Computed values

| crystal | space group | case | functional | elastic shear modulus [GPa] | E-modulus [GPa] | observed |
|---|---|---|---|---|---|---|
| Ti$_3$Pd$_2$C$_2$ | R$\bar{3}$m, no. 166 | - | r²SCAN | 93 | 239 | - |
| Cs$_3$Mo$_3$(PO$_4$)(SO$_4$)$_5$ | P1, no. 1 | - | r2SCAN+U | 19 | 47 | - |
| MoSiN$_3$H | R3m, no. 160 | - | r2SCAN+D4 | 61 | 158 | - |
| InGa$_2$AlO$_6$ | C2/c, no. 15 | - | r²SCAN | 79 | 207 | - |
| B2 TiCo | Pm-3m | no spin | r²SCAN | 27.4 | 78.6 | TiCo (Pm-3m): shear modulus = 54 GPa, Young's modulus = 143 GPa |
| Al$_3$TaO$_7$ | P$\bar{1}$, no. 2 | - | r²SCAN | 112 | 285 | - |
| Nb$_2$Bi$_2$O | I4/mmm, no. 139 | - | r2SCAN+rVV10 | 37 | 92 | - |
| geikielite (MgTiO$_3$) | R$\bar{3}$, no. 148 | - | r2SCAN+U | 96 | 243 | - |
| BaAg$_2$TiS$_4$ | I222, no. 23 | - | r2SCAN+rVV10 | 16 | 42 | - |
| NbMoAs$_2$S$_4$ | P2$_1$/c, no. 14 | - | r²SCAN | 24 | 58 | - |
| TcGaAl | P3$_2$12, no. 153 | - | r2SCAN+rVV10 | 91 | 234 | - |
| HfCu$_4$Al$_8$ | I4/mmm, no. 139 | - | r²SCAN | 68 | 172 | - |
| Nb6Hg2Ga2C3 | P-3m1 | - | r2SCAN+rVV10 | 85 | 218 | - |
| NaHf$_2$N$_3$ | P$\bar{3}$m1, no. 164 | - | r²SCAN | 95 | 234 | - |
| Ti2Nb4Cd4Al2C3 | P-3m1 | - | r2SCAN+rVV10 | 81 | 203 | - |
| Hg$_2$Ir$_2$O$_7$ | Fd$\bar{3}$m, no. 227 | - | r²SCAN | 84 | 220 | - |
| Ni6IrCu | P4/nmm | - | r²SCAN | 101 | 264 | - |
| Y4O4TeF2 | R-3m | - | r²SCAN | 65 | 167 | - |
| Sc$_{10}$C$_4$O$_7$ | P$\bar{1}$, no. 2 | - | r²SCAN | 116 | 279 | - |
| Rb2MgIn7 | P-4m2 | - | r2SCAN+rVV10 | 18 | 45 | - |
| TaNb$_3$Pt$_4$In$_3$Ga | I222, no. 23 | - | r2SCAN+rVV10 | 72 | 189 | - |
| BiO(NO3) | Aem2 | - | r2SCAN+rVV10 | 22 | 57 | - |
| CoThO3 | Pnma | - | r2SCAN+U | 63 | 168 | - |
| Pd2AlBi | P4/nmm | - | r²SCAN | 33 | 88 | - |
| Ir$_2$PbSn$_3$Ge$_2$ | P2$_1$, no. 4 | - | r²SCAN | 40 | 104 | - |
| K8Sr8PbSn7HCl38F | P1 | - | r²SCAN | 12 | 30 | - |
| NbMoTe$_3$I | Pmmn, no. 59 | - | r2SCAN+rVV10 | 28 | 67 | - |
| Sr4AgTa3O12 | P21/c | - | r²SCAN | 62 | 163 | - |
| MgRu$_3$Os$_3$Al$_2$Si$_7$ | P$\bar{1}$, no. 2 | - | r2SCAN+rVV10 | 125 | 314 | - |
| Ca$_2$HgO$_2$(O$_2$) | C2/m, no. 12 | - | r²SCAN | 17 | 48 | - |
| Nb4SeS | P4mm | - | r2SCAN+rVV10 | 56 | 139 | - |
| NaBr | F$\bar{4}$3m, no. 216 | - | r2SCAN+rVV10 | 2 | 5 | NaBr (cubic, Fm-3m): shear modulus = 11 GPa (293 K, polycrystalline average calculated from single-crystal elastic data), Young's modulus = 28 GPa (293 K, polycrystal average from single-crystal data) |